According to HSE06@PBE, a sheet of Bi2S3 (on the lattice of Bi2Se3) has an ionization energy of 6.93 eV. According to GGA-PBEsol, Sr2ZrTiO6 [I4/m] (+5.4% shear strain between [100] and [001]) has an energy difference ΔE with respect to the unstrained lattice of 8.536 meV per atom and a shear stress τ of 4.442 GPa. According to GGA-PBEsol, SnPbBa2O6 [P4/mmm] has an average volume per atom of 14.9 A^3/atom. According to PBE+D3, ordered Ge0.25Si0.75O2 [P321] (remark: doubtful: it includes the strain energy of another functional's geometry) has a formation enthalpy of -2.53 eV/atom. According to GGA-PBEsol, β′-molybdic oxide ((001)-plane biaxial strain: -1%) has a longest O–X distance (X = first-shell neighbor) of 1.894 Å and a relative change in the (001) interplanar spacing of 0.223 %. According to SevenNet-l3i5 (machine-learned potential), ZnCdSnO3 [P3m1] has an average volume per atom of 16.3 A^3/atom. At the PET-OMat-S (machine-learned potential) level, Pd2AuAgLi2O4 [Pmm2] ((100)-plane biaxial strain: +2%) shows an energy difference ΔE with respect to the unstrained lattice of 3.921 meV per atom and an average of the two in-plane principal stresses (tension taken as positive) of 2.383 GPa. At the r2SCAN+D3(BJ) level, ordered Cd0.2Mg0.8Se0.2Te0.8 [R-3m] (remark: doubtful: it includes the strain energy of another functional's geometry) shows a formation enthalpy of -0.95 eV/atom. At the SevenNet-l3i5 (machine-learned potential) level, A-type praseodymium sesquioxide [P-3m1] (-4.5% uniaxial strain parallel to [1-100]) shows an average volume per atom of 16.1 A^3/atom. Measurements on unstrained Pr2O3 (P321) find a volume of 15.40 Å³/atom (diffraction). According to r²SCAN, AlMg [R-3m] has a D(E) averaged from about 0.2 eV below to about 0.2 eV above EF of 0.384 states/eV per atom and a mean carrier speed at the Fermi energy of 12.42 10⁵ m/s. At the GGA-PBEsol level, TlCsP2S6 [Imm2] ((100)-plane biaxial strain: +1.2%) shows an average volume per atom of 27.4 A^3/atom. At the GGA-PBE level, ordered VZr0.5Ti0.5N2 [Pmm2] shows a D(E) averaged from about 0.2 eV below to about 0.2 eV above EF of 0.613 states/eV per atom. According to PET-MAD-S 1.6 (machine-learned potential), ordered Mg0.5Cd0.5Te [P3m1] has an average volume per atom of 34.5 A^3/atom. According to revPBE, SrLa2Cu2O6 [I4/mmm] (-3% uniaxial strain along [100], other dimensions held) has a computed band gap of 0.00 eV. According to r²SCAN, molybdenum monophosphide [P-6m2] ((10-10)-plane biaxial strain: +1%) has a D(E) averaged from about 0.2 eV below to about 0.2 eV above EF of 0.372 states/eV per atom, a mean carrier speed at the Fermi energy of 6.391 10⁵ m/s, an energy difference ΔE with respect to the unstrained lattice of 4.099 meV per atom and an average of the two in-plane principal stresses (tension taken as positive) of 4.677 GPa. At the revPBE level, NaAuTe4 [P2/c] (P = 2 GPa) shows a computed band gap of 0.30 eV. At the PBE+D3(BJ) level, ordered InTe0.25Se0.25S0.5 [P3m1] shows a G_Hill of 14.16 GPa, a Young's modulus E in the Hill approximation of 36.32 GPa, a second-order elastic constant C11 of 62.18 GPa, a second-order elastic constant C12 of 22.74 GPa, a second-order elastic constant C13 of 15.05 GPa and a second-order elastic constant C33 of 34.30 GPa. At the vdW-DF-C09 level, 21R-carborundum [R3m] shows a mh* (harmonic average over directions) of 0.625 m_0. As measured, SiC (6H, P63mc) has a hole mass of 1 m_e (p-type, Hall measurements). According to GGA-PBE, Al3BP2As2 [Pmm2] has a formation enthalpy of -0.30 eV/atom. At the DFT-LDA level, V3Mn3Sn2 [Amm2] (+1.6% biaxial strain in the (001) plane) (remark: doubtful) shows a magnetization M of 0.42 Bohr magnetons per atom. According to PET-OMAD-S (machine-learned potential), yttrium orthotantalate [C2/m] (-3% strain along [100], no Poisson relaxation) has an energy difference ΔE with respect to the unstrained lattice of 10.48 meV per atom and an axial stress under uniaxial loading (tensile positive) of -7.544 GPa. According to GGA-PBE, Sr2HfTiO6 [P4mm] (remark: doubtful) has an average electron effective mass of 0.70 m_0. According to PBEsol+D3, Al2CS [P3m1] (-2.4% biaxial strain in the (11-20) plane, other dimensions held) has an average electron effective mass of 0.35 m_0. At the GGA-PBEsol level, Fe2GeSi [P-6m2] shows a computed band gap of 0.00 eV. According to PET-OMat-S (machine-learned potential), NaCl-type indium(II) telluride ((001)-plane biaxial strain: -2.4%) has a lowest zone-centre optic mode frequency (negative when imaginary) of 20.44 cm-1. At the GGA-PBEsol level, LiPSe2 [Cm] (remark: doubtful: the gap is so narrow that the bands may be inverted) shows a mh* (harmonic average over directions) of 0.044 m_0. At the GGA-PBE level, metallic lead [Fd-3m] (P = 1.5 GPa) shows a bulk modulus B of 32 GPa. As measured, Pb (Fm-3m) at ambient pressure has a bulk modulus of 46 GPa (293 K). According to PET-OMat-S (machine-learned potential), SnFe4Ti2C [P4/mmm] (P = 4 GPa) has an average volume per atom of 11.7 A^3/atom. According to GGA-PBE, IrPd5GeSi2 [Amm2] has a D(E) averaged from about 0.2 eV below to about 0.2 eV above EF of 0.378 states/eV per atom. At the SevenNet-l3i5+D3(BJ) (machine-learned potential) level, lithium magnesium nitride [P42/mmc] shows a formation enthalpy of -0.75 eV/atom. According to GGA-PBE, β-CuBr [P63mc] has a second-order elastic constant C33 of 70.17 GPa, a second-order elastic constant C44 of 9.97 GPa, a Poisson's ratio (Voigt–Reuss–Hill average) of 0.374, a longitudinal acoustic velocity (polycrystalline average) of 3.389 km/s, a polycrystalline transverse sound velocity of 1.521 km/s and an elastic Debye temperature θD of 178.4 K. Experimentally, CuBr (F-43m) has a longitudinal speed of sound of 3.33 km/s (single crystal, low temperature, resonant Brillouin scattering) and a Debye temperature of 207 K (300 K). At the PET-OMat-S (machine-learned potential) level, Os2ReYSi2 [Cmmm] (remark: without LO-TO splitting) shows a top zone-centre optical mode of 438 cm-1.